According to r2SCAN, Zn replacing Al in MgScAlO4 (R3m, rhombohedral) (substituted fraction x = 1/4) has a calculated largest energy gap near the Fermi level of 4.374 eV and a calculated occupied-unoccupied gap of 0.051 eV.
At the PBE0 level, GaAlO3 (Cm, monoclinic) shows a calculated VBM–CBM gap of 5.55 eV. Measurements on GaAlO3 (alloy, R-3c) find a band gap of 6.45 eV (film, XPS energy-loss onset).